C6H11AlCl2O (P-1): theory against experiment

### Volume
| source | value | notes |
|---|---|---|
| expt. | 10.52 Å³/atom | 120 K, diffraction |
| r2SCAN+rVV10 | 10.11 Å³/atom | calculated |